| Crystal | Symmetry | Case | Method | Remark | Result | experimental value |
|---|---|---|---|---|---|---|
| Cu₅ZnAl₂ | Cmmm | - | DFT (PBEsol) | - | bulk modulus 143 GPa | - |
| La₂NiZnSi₂ | Pmm2 | - | r2SCAN+rVV10 | - | volume 21.4 Å³/atom | - |
| Al₃AsSb₂ | P3m1 | - | r2SCAN meta-GGA | - | lattice constant a 4.254 Å; lattice constant c 10.44 Å; density 4.054 g/cm³; mean distance to the nearest neighbour 2.567 Å | - |
| K₃CuAg₂C₆ | C2/m | - | PET-MAD-S 1.6+D3(BJ) (machine-learned potential) | - | volume 22.7 Å³/atom | - |
| Y3Zn2Ga | P-3m1 | - | PET-OMat-S (machine-learned potential) | - | shear modulus (Hill average) 35.02 GPa; Young's modulus (Hill average) 87.74 GPa; elastic constant C11 115.3 GPa; elastic constant C12 35.87 GPa; elastic constant C13 26.71 GPa; elastic constant C33 122.9 GPa | - |
| BaSe₂S | P4̄2₁m | uniaxially strained by -1% along [100] | HISS | - | lowest optical phonon at the zone centre (negative if imaginary) 64.38 cm⁻¹ | - |
| Ir₄Co | R3̄m | - | HSE06 hybrid DFT | - | density of states within about 0.2 eV of the Fermi level 0.620 states/eV per atom; spin polarisation near the Fermi level 11.55 %; largest spin moment on one atom 2.262 μB | - |
| β-magnesium silver antimonide | - | biaxially strained by +1.5% in the (100) plane | HSE06 hybrid DFT | - | volume 22.7 Å³/atom | unstrained MgAgSb (I-4c2): volume 22.27 Å³/atom (diffraction) |
| Zn₂Ga₂S₅ | P3̄m1 | - | optB88-vdW | - | calculated band gap 0.77 eV | - |
| Ca₂MgPd₂ | Immm | - | AM05 | - | calculated band gap 0.00 eV | - |
| SrNi₂Si₂ | I4/mmm | biaxially strained by -1.2% in the (001) plane | DFT (PBEsol) | - | density of states within about 0.2 eV of the Fermi level 0.604 states/eV per atom; energy relative to the unstrained cell 2.448 meV/atom; mean in-plane stress, positive in tension -2.193 GPa | - |
| TiNbSn2As2 | P4mm | - | DFT-LDA | - | volume 18.9 Å³/atom | - |
| AgSbS | C2/m | - | HSE06 hybrid DFT | - | calculated band gap 0.29 eV | - |
| MgCd3SeTe2S | Pm | - | DFT-LDA | - | transverse speed of sound in a polycrystal 1.710 km/s; elastic Debye temperature 187.3 K | - |
| beryllium peroxide (BeO₂) | Pa3̄ | biaxially strained by +2% in the (001) plane | DFT (PBEsol) | - | energy relative to the unstrained cell 5.770 meV/atom; mean in-plane stress, positive in tension 6.783 GPa | - |
| MgHg₂Zn₂Se₅ | I4̄m2 | - | DFT (PBEsol) | - | bulk modulus 55 GPa | - |
| Al₆P₃As₂Sb | Pmm2 | - | DFT (PBEsol) | without LO-TO splitting | top optical phonon 441 cm-1 | - |
| Pb₄Sn₂S₃Se₃ | C2/m | - | DFT (PBEsol) | - | volume 26.3 Å³/atom | - |
| V₂Mn₃Al | P4/mmm | - | AM05 | doubtful | calculated band gap 0.00 eV | - |
| elemental fluorine (F) | I4/m | - | HSE06+D3 | without LO-TO splitting | top optical phonon 1096 cm-1 | - |
| MoWRh₄Cu₂ | Cmmm | - | r2SCAN+SOC | - | energy of formation -0.15 eV/atom | - |
| cooperite (platinous sulfide) | - | - | revM11 | - | calculated smallest direct gap 7.082 eV | band gap 0.64 eV (thermal gap) |
| LaY₂F₃At₆ | Cm | - | rVV10 | - | calculated smallest direct gap 1.926 eV | - |
| InAlB₂P₄ | Pmm2 | - | DFT-LDA | - | volume 16.2 Å³/atom | - |
| ordered InP₀.₅Sb₀.₅ | I4̄2d | - | DFT (PBEsol) | - | elastic constant C44 34.07 GPa; Poisson's ratio (Hill average) 0.292; Vickers hardness (empirical estimate) 3.854 GPa; longitudinal speed of sound in a polycrystal 4.028 km/s; transverse speed of sound in a polycrystal 2.182 km/s; elastic Debye temperature 234.3 K | - |
| Pb₄SnS₅ | I4/mmm | - | HSE06 hybrid DFT | - | volume 26.2 Å³/atom | - |
| Na2In2TeSe3 | C2 | - | DFT (PBEsol) | - | lowest optical phonon at the zone centre (negative if imaginary) 38.35 cm⁻¹ | - |
| AlAsSe3 | C2/m | - | HSE06+D3(BJ) | - | energy of formation -0.46 eV/atom | - |
| PtPd₂NiGe₂ | P4̄m2 | - | SevenNet-l3i5 (machine-learned potential) | - | volume 15.1 Å³/atom | - |
| BaLa₂Zn₂ | Cmmm | constrained to the BaCa₂Zn₂ lattice | HSE12s | - | density of states within about 0.2 eV of the Fermi level 1.544 states/eV per atom | - |
| KAlS₂ | R3̄m | - | DFT (PBEsol) | - | volume 20.1 Å³/atom | - |
| SrCaSn₂TeS₃ | Pm | - | r2SCAN meta-GGA | - | volume 28.8 Å³/atom | - |